rhombohedral AlSiTe [R$\bar{3}$m, rhombohedral]
functional: r2SCAN meta-GGA
atomic volume: 28.0 Å^3/atom

Hf$_{2}$O$_{7}$Y$_{2}$ pyrochlore
functional: r2SCAN meta-GGA
atomic volume: 13.0 Å^3/atom

orthorhombic AlC$_{2}$Nb$_{4}$ [Cmcm, orthorhombic]
functional: DFT (PBEsol)
atomic volume: 13.8 Å^3/atom

monoclinic Co$_{2}$NZr$_{6}$ [C2/m, monoclinic]
functional: r2SCAN meta-GGA
atomic volume: 18.0 Å^3/atom

tetragonal Ba$_{24}$Ge$_{7}$NO$_{40}$ [I$\bar{4}$m2, tetragonal]
functional: r2SCAN meta-GGA
atomic volume: 17.2 Å^3/atom

monoclinic CaGeO$_{3}$ [C2/c, monoclinic]
functional: r2SCAN meta-GGA
atomic volume: 14.1 Å^3/atom
experiment: CaGeO3 (Pnma): volume = 10.32 Å³/atom (diffraction)

monoclinic As$_{2}$Ba$_{2}$CuO$_{8}$ [C2/m, monoclinic]
functional: HSE06 hybrid DFT
atomic volume: 17.4 Å^3/atom

tetragonal AsKMn [P4/nmm, tetragonal]
functional: r2SCAN+rVV10
atomic volume: 24.2 Å^3/atom

cubic perovskite CsCdF3 [Pm-3m]
functional: r2SCAN meta-GGA
atomic volume: 17.9 Å^3/atom

Y2NiF8 [C2/m]
functional: r2SCAN+U
atomic volume: 13.0 Å^3/atom

cubic La$_{3}$Te$_{4}$ [I$\bar{4}$3d, cubic]
functional: r2SCAN meta-GGA
atomic volume: 32.8 Å^3/atom
experiment: volume = 31.88 Å³/atom (diffraction)

Na2Ti2Sb2O [I4/mmm]
functional: r2SCAN meta-GGA
atomic volume: 20.5 Å^3/atom
experiment: volume = 20.40 Å³/atom (diffraction)

tetragonal CuLaOTe [P4/nmm, tetragonal]
functional: r2SCAN+rVV10
atomic volume: 20.1 Å^3/atom

trigonal Dy$_{2}$O$_{3}$ [P$\bar{3}$m1, trigonal]
functional: r2SCAN meta-GGA
atomic volume: 13.5 Å^3/atom
experiment: Dy2O3 (Ia-3): volume = 15.01 Å³/atom (diffraction)

triclinic CoCu$_{7}$O$_{28}$Sr$_{16}$ [P1, triclinic]
functional: r2SCAN+U
atomic volume: 13.9 Å^3/atom

Sc4HfN5 [R-3m]
functional: r2SCAN meta-GGA
atomic volume: 11.4 Å^3/atom